GFN1-xTB (tight binding) gives an ultrathin sheet of WSSe (+2% uniaxial strain along the shortest lattice vector) a calculated minimum direct band gap of 1.970 eV.

HSE03 predicts that trigonal InGaAlAs3 in P3m1 has a calculated minimum direct band gap of 0.828 eV.

DFT-PBE predicts that Li2NbAsO6 in R3 has a calculated minimum direct band gap of 2.873 eV.

DFT-r2SCAN gives cubic cesium chloride in F-43m a calculated minimum direct band gap of 5.219 eV. Measurements on CsCl (Pm-3m) find a band gap of 8.3 eV.

PBE+D3(BJ) predicts that hexagonal ordered W0.5Mo0.5Se2 in P-6m2 (+2.4% (0001) biaxial strain, out-of-plane dimension fixed) has a calculated minimum direct band gap of 1.108 eV. As measured, unstrained W0.5Mo0.5Se2 (alloy, P63/mmc) has a smallest direct gap of 1.6 eV (80 K, reflectance).

LDA (VWN) predicts that cubic ordered Al0.25Ga0.75P in P-43m has a calculated minimum direct band gap of 1.470 eV.

PBE+D3(BJ) predicts that gamma-InSe in R3m (+2% uniaxial strain along [0001]) has a calculated minimum direct band gap of 0.435 eV. Experimentally, unstrained InSe (rhombohedral, R3m) has a smallest direct gap of 1.35 eV.

DFT-PBE gives hexagonal bismuth arsenide in P63mc (remark: doubtful: the gap is so narrow that the bands may be crossed or inverted) a calculated minimum direct band gap of 0.801 eV.

WC gives wurtzite aluminum nitride a calculated minimum direct band gap of 3.983 eV. In the lab, it shows a band gap of 6.2 eV (wurtzite, 298 K).

PBE+D3(BJ) gives monoclinic ordered Cd0.25Zn0.75O in Cm (uniaxially strained by -1% along [100]) a calculated minimum direct band gap of 0.479 eV. In experiments on Cd0.25Zn0.75O (alloy, P63mc), the band gap is 2.46 eV (film, near-band-edge luminescence).

HSEsol gives trigonal YAlBN3 in P3m1 a calculated minimum direct band gap of 2.955 eV.

DFT-r2SCAN gives Ca2BiNbO6 in Amm2 (on the lattice of Pb2BiNbO6) a calculated minimum direct band gap of 2.460 eV.

DFT-PBEsol predicts that trigonal ordered Mg0.25Zn0.75O in P3m1 (+2% (0001) biaxial strain, out-of-plane dimension fixed) has a calculated minimum direct band gap of 1.057 eV. In experiments on Mg0.25Zn0.75O (alloy, P63mc), the band gap is 3.83 eV (film, optical absorption).

r2SCAN+rVV10 predicts that tetragonal BaTiO2S in P4/mmm (at 2.5 GPa) has a calculated minimum direct band gap of 1.139 eV.

HSE06@PBE predicts that monoclinic ordered ZrS0.25Se1.75 in C2 has a calculated minimum direct band gap of 2.636 eV.

PBE+D3(BJ) gives tetragonal ordered Ga0.5Al0.5Sb in P-4m2 a calculated minimum direct band gap of 0.642 eV.

revPBE predicts that orthorhombic tridymite (silica) in C2221 (uniaxially strained by +4.5% along [010]) has a calculated minimum direct band gap of 5.527 eV. Measurements on unstrained SiO2 (P42/mnm) find an optical gap of 8.75 eV (single crystal, 290 K, optical absorption threshold).

GW (G0W0@PBE) predicts that BaSrTi2O6 in P4mm (+3% biaxial strain in the (001) plane) has a calculated minimum direct band gap of 3.297 eV. As measured, BaSrTi2O6 (alloy, Pm-3m) has a smallest direct gap of 3.96 eV (film, optical transmittance).

HSE06@PBE predicts that InGa2N3 in P3m1 (+3% biaxial strain in the (0001) plane) has a calculated minimum direct band gap of 1.407 eV.

DFT-PBE gives berlinite aluminum phosphate ((0001) biaxial strain, ε = -2%) a calculated minimum direct band gap of 5.708 eV.

GW (G0W0@PBE) predicts that trigonal ordered In0.5Ga0.5N in P3m1 has a calculated minimum direct band gap of 0.526 eV. Experiment gives In0.5Ga0.5N (alloy, wurtzite, P63mc) a band gap of 1.75 eV (film, 295 K, optical absorption).

PBE0 predicts that orthorhombic ordered AlAs0.25Sb0.75 in Amm2 has a calculated minimum direct band gap of 1.833 eV.

HSE06@PBE gives tetragonal BaPbSn2O6 in P4/mmm (under +2.4% shear between [100] and [001]) a calculated minimum direct band gap of 3.580 eV.

DFT-PBEsol gives orthorhombic Sr2BiTaO6 in Amm2 (under +1.5% shear between [001] and [100]) a calculated minimum direct band gap of 1.581 eV.